Calculated properties

We ran SevenNet-0 (machine-learned potential) on HgLaTe2 (R-3m) (remark: without LO-TO splitting) and found that its highest phonon wavenumber at q = 0 (without LO–TO splitting) is 113 cm^-1.
We ran PET-OMat-S (machine-learned potential) on GaVCSi (P3m1, No. 156) (remark: without LO-TO splitting) and found that its highest phonon wavenumber at q = 0 (without LO–TO splitting) is 790 cm^-1.
When GaAlS₃ (Cm, No. 8) is calculated with LDA, the average electron effective mass is 0.52 m₀.
When In₂PAs (P4̄m2, No. 115) (+0.8% biaxial strain in the (110) plane) is calculated with GGA-PBEsol, the strain component in the direction normal to (110) is -0.884 %.
We ran GGA-PBEsol on InGaN₂ (P3m1, No. 156) (+2% biaxial strain in the (10-10) plane) and found that its lowest ω_opt(Γ) (< 0 if imaginary) is 104.2 cm^-1.
We ran GGA-PBEsol on ScNbO₄ (P4̄m2, No. 115) (remark: without LO-TO splitting) and found that its highest phonon wavenumber at q = 0 (without LO–TO splitting) is 659 cm^-1.
We ran MACE-MPA-0 (machine-learned potential) on LiAg₂Al (Fm3̄m, No. 225) and found that its volume is 15.9 Å3/atom. As measured, it has a volume of 15.74 Å³/atom (diffraction).
We ran GGA-PBEsol on In7AlP8 (P-42m) and found that its average electron effective mass is 0.07 m₀.
We ran GGA-PBEsol on Hf₂CN (R3̄m, No. 166) (+0.75% uniaxial strain along [0001]) and found that its N(E) within ~0.2 eV of EF is 0.231 states/eV per atom, its elastic strain energy is 0.867 meV per atom and its σ (uniaxial, tension positive) is 3.209 GPa.
When LiCo₂OF₃ (R3m, No. 160) is calculated with PBE+U, the unit-cell edge length a is 6.022 Å and the c lattice constant is 15.12 Å.
We ran GGA-PBEsol on LaBiRu2O6 (P4/mmm) and found that its N(E) within ~0.2 eV of EF is 0.804 states/eV per atom, its spin polarisation near the Fermi level is -24.00 % and its maximum atom-resolved spin moment is 0.354 μB.
When Ag8S (Immm) (started as Immm) is calculated with LDA, the heat of formation is 0.21 eV/atom.
When SnGeSi3 (R3m) is calculated with GFN1-xTB (tight binding) (remark: without LO-TO splitting), the highest phonon wavenumber at q = 0 (without LO–TO splitting) is 506 cm^-1.
We ran HSE06@PBE on MgZnGe₂O₆ (R3, No. 146) and found that its theoretical direct band gap is 5.278 eV.
When layered perovskite Sr₂TiO₄ (at 2 GPa) is calculated with GLLB-SC, the hole conductivity effective mass (directional harmonic mean) is 1.745 m₀.
We ran GGA-PBE on wurtzite CdSe (P63mc) and found that its volume is 29.9 Å3/atom. Experiment gives CdSe (P63mc) a volume of 28.05 Å³/atom (diffraction).